Formula	Space group	observed	Functional	Average volume per atom [Å^3/atom]
TiZrGe	I4/mmm	-	PBEsol	17.5
Pd8HgLiSr4Sb6	I-42m	-	PET-OMAD-S (machine-learned potential)	22.2
Mo2N	Pmmn	Mo2N (I41/amd): volume = 11.76 Å³/atom (diffraction)	PBEsol	11.8
PbSnRu	Ima2	-	HISS	20.0
PtRb2Te2	Immm	-	PBEsol	34.1
MoGeSi	P4/mmm	-	PBEsol	14.1
ordered RbCl0.8I0.2	C2/m	-	HSE06	39.7
SnNiCuAg	Ama2	-	PBEsol	14.7
ScNa2SbSe4	P2/m	-	WC	24.0
BaZrWN4	P21/m	-	r2SCAN+SOC	17.0
TaNbMo10	C2/m	-	HSE06	15.8
RhFe3Ti4	P4/mmm	-	PBEsol	12.9
TaLaO4	I41/a	TaLaO4 (Cmc21): volume = 13.61 Å³/atom (diffraction)	HSE06	14.1
Mo3TaSe8	Pm	-	rVV10	21.6
δ-Ni2Al3	-	-	r2SCAN	13.5
Ti2ZrGeO8	Cmm2	-	MACE-MPA-0+D3(BJ) (machine-learned potential)	10.9
CdZnIr4Mg6Si4	Cm	-	PBEsol	16.3
Al4PtSi	R-3m	-	r2SCAN	17.5
IrPt3B8	Fmm2	-	r2SCAN	9.9
Pb2NaRbSbAs	Cm	-	PET-MAD-S 1.6 (machine-learned potential)	34.2
H2Al2TeSeO10	C2	-	r2SCAN	11.0
ScYO3	Pnma	-	HISS	12.1
VNb2In4PO16	Imm2	-	HSE06	13.9
NiPd2	I4/mmm	-	MEAM (force field)	13.6
CoCrV4	P4/mmm	-	r2SCAN+rVV10	12.2
NbBiBa2O6	C2/m	-	r2SCAN	15.8
Pd2Ge2S4TeSe	Cm	-	vdW-DF-cx	22.7
CsBH4	F-43m	-	PET-OMAD-S (machine-learned potential)	15.6
TiNi6Ge4	P-6m2	-	PBEsol	12.6
GaInAg2SeTe3	P1	-	r2SCAN	30.8
CuTeSe	P213	-	PBEsol	20.6
CdInTlGeSe4	I222	-	r2SCAN	27.6